First-principles data

We ran PBE on the (100) ordered In₀.₈Al₀.₂P₀.₄As₀.₆ surface (space group C2) (9.4 Å slab) and found that its ionization potential is 4.3 eV. We ran r2SCAN+rVV10 on a neutral selenium vacancy defect (Vac_Se) in a sheet of SSeW (supercell of 36 atoms at an in-plane biaxial strain of -1%) (remark: doubtful) and found that its ionization potential is 5.3 eV. We ran r2SCAN+rVV10 on HfZrCl8 (space group P2) (remark: doubtful) and found that its harmonic average of the effective mass of holes over crystal directions is 2.012 m0. In the lab, bulk SiO2 (P42/mnm) shows an optical gap of 8.75 eV (single crystal, 290 K, optical absorption threshold). We ran PBE+D3(BJ) on the (110) surface of stishovite (SiO2) (space group P42/mnm) (14.7 Å film) and found that its computed energy gap is 3.8 eV. We ran rSCAN on a gold-for-magnesium substitution (Au_Mg) in Lu₂MgS₄ (space group I4₁/amd) (site fraction 1/4) (remark: doubtful) and found that its total spin magnetic moment of the cell is 0.338 μB and its max. atomic spin moment ms is 0.095 μB. In experiments on SnO2 (P42/mnm), the band gap is 3.6 eV (n-type). When rutile tin dioxide (space group P4₂/mnm) is calculated with HSE06@PBE, the computed Eg^dir is 2.388 eV. We ran PBE on a strontium-for-rubidium substitution (Sr_Rb) in Au₄In₂Rb (space group I4/mcm) (site fraction 1/4) and found that its DOS near EF (about ±0.4 eV) is 0.346 states/eV per atom. We ran RPBE on the (010) alpha-lead(II) fluoride surface (3.9 Å slab) (remark: doubtful: it includes the strain energy of another functional's geometry) and found that its surface energy σ is 0.1 J/m^2. We ran r²SCAN on the (112̄0) ordered In₀.₆Al₀.₄As surface (space group R3m) (8.4 Å slab) and found that its surface energy σ is 0.6 J/m^2. We ran vdW-DF-cx on the (110) surface of SnPbS2 (space group P4/mmm) (5.9 Å film) (remark: doubtful: it includes the strain energy of another functional's geometry) and found that its surface energy σ is 0.3 J/m^2. When a neutral B vacancy in AlB2-type YB2 (space group P6/mmm) (under -1% of biaxial strain in the (0001) plane, 36-atom cell, Y-rich) is calculated with PET-OMat-S (machine-learned potential), the formation energy E_f is 1.5 eV. When the (001) surface of LiAlO2 (space group P41212) (4.7 Å film) is calculated with PBE+D3(BJ), the electron affinity (EA) is 2.6 eV. We ran LAK on ordered Cd₀.₅Hg₀.₅Se (space group P4̄m2) (with +0.5% equibiaxial strain applied parallel to (001)) and found that its computed widest gap in the density of states around EF is 0.309 eV and its computed gap between the highest occupied and lowest unoccupied levels is 0.309 eV. When a neutral Li-on-Na antisite in NaLiTaNbO6 (space group R3) (40-atom cell, from the pure elements) is calculated with PBEsol, the formation energy E_f is -0.3 eV. We ran HSE06@PBE on a (112̄0)-oriented film of AlAs₃GaIn (~8 Å thick, indexed on the ordered crystal's axes, outermost As replaced by Sb) and found that its computed energy gap is 1.6 eV. We ran GFN1-xTB (tight binding) on a vanadium-for-tungsten substitution in NbSe₄W (space group P3̄m1) (site fraction 1/6) and found that its DOS near EF (about ±0.4 eV) is 0.686 states/eV per atom.